Computed values

According to HSE06 hybrid DFT, the (110) surface of Tl2ReCl2Br4 in C2/m (23.0 Å film) (remark: not the ground state) has a net magnetic moment of 0.33 μB per atom.
At the HSE06 hybrid DFT level, DyBiV2O8 in I-4m2, tetragonal shows a net magnetic moment of 0.42 μB per atom.
According to DFT (PBEsol), a thin (0001)-oriented layer of Fe2Co3 (roughly 8 Å in thickness, a {111} face of the cubic parent, outermost cobalt substituted with manganese) has a net magnetic moment of 2.44 μB per atom.
According to DFT (PBEsol), a (110) slab of CoPtZn2 in Fm-3m, cubic (slab thickness = 8.3 Å) has a net magnetic moment of 0.28 μB per atom.
According to rVV10, a (10-10) slab of U4ReOsAl6 in P-3m1, trigonal (slab thickness = 13.6 Å) (remark: doubtful: the cells may differ in a second way, such as a distortion that only some of them made, so their differences needn't come from the stated change) has a net magnetic moment of 0.22 μB per atom.
According to HSE06 hybrid DFT, a (110) slab of RhCo2Al3 in P4/mmm, tetragonal (slab thickness = 4.1 Å) has a net magnetic moment of 0.56 μB per atom.
At the HSE06 hybrid DFT level, Sc2ZrCo3 in P4/mmm shows a net magnetic moment of 0.21 μB per atom.
According to DFT-LDA, a (010) slab of IrNi5 in Amm2, orthorhombic (slab thickness = 6.4 Å) has a net magnetic moment of 0.65 μB per atom.
According to r2SCAN meta-GGA, CsCl-type SmRh has a net magnetic moment of 2.66 μB per atom.
According to r²SCAN+rVV10, CrIr2Rh in I-4m2 has a net magnetic moment of 0.45 μB per atom.
According to rVV10, MnAsSe4 in C2/m, monoclinic has a net magnetic moment of 0.39 μB per atom.
At the DFT-LDA level, the (110) surface of L10 FeNi in P4/mmm (8.7 Å film) shows a net magnetic moment of 1.66 μB per atom.
According to DFT (PBEsol), D022 VPt3 in I4/mmm, tetragonal has a net magnetic moment of 0.12 μB per atom. Measurements on it find a saturation moment per atom of 0.025 μB (4.2 K, high-field magnetization to 150 kOe).
At the DFT (PBEsol) level, inverse Heusler Mn2CoSi shows a net magnetic moment of 0.75 μB per atom.
At the HSE06 hybrid DFT level, the (110) surface of Sc4FeGa3 in P4/mmm (9.1 Å film) shows a net magnetic moment of 0.15 μB per atom.
At the HSE03 level, the (110) surface of Fe4PdNi5 in Pmmm (8.2 Å film) shows a net magnetic moment of 1.68 μB per atom.
According to DFT (PBEsol), a (10-10) slab of TiMnGaC in P63mc, hexagonal (slab thickness = 5.1 Å) has a net magnetic moment of 0.35 μB per atom.
At the HSE06 hybrid DFT level, a freestanding sheet of neptunyl difluoride in R-3m, rhombohedral (2-layer slab) shows a net magnetic moment of 0.20 μB per atom.
At the DFT-LDA level, Ti3Cu4Al2 in P-3m1, trigonal shows a net magnetic moment of 0.13 μB per atom.
According to r2SCAN meta-GGA, a thin (100)-oriented layer of Ta6Ru5Rh (film thickness ca. 12 Å, Miller indices {110} in the underlying tetragonal lattice, Fe substitution at the outermost Ru positions) has a net magnetic moment of 0.21 μB per atom.
According to DFT (PBEsol), a thin (10-10)-oriented layer of TaMoFe4 (thickness of about 8 Å, with substitution of the outermost Fe by Mn) has a net magnetic moment of 0.76 μB per atom.
According to HSE06 hybrid DFT, the (10-10) surface of TaFeB in P-62m (5.1 Å film) has a net magnetic moment of 0.68 μB per atom.
According to r2SCAN meta-GGA, the (110) surface of Heusler TiCo2Al in Fm-3m (4.1 Å film) (remark: doubtful) has a net magnetic moment of 0.21 μB per atom.
According to HSE06 hybrid DFT, a (110) slab of LaCu2F6 in C2/m, monoclinic (slab thickness = 3.7 Å) has a net magnetic moment of 0.11 μB per atom.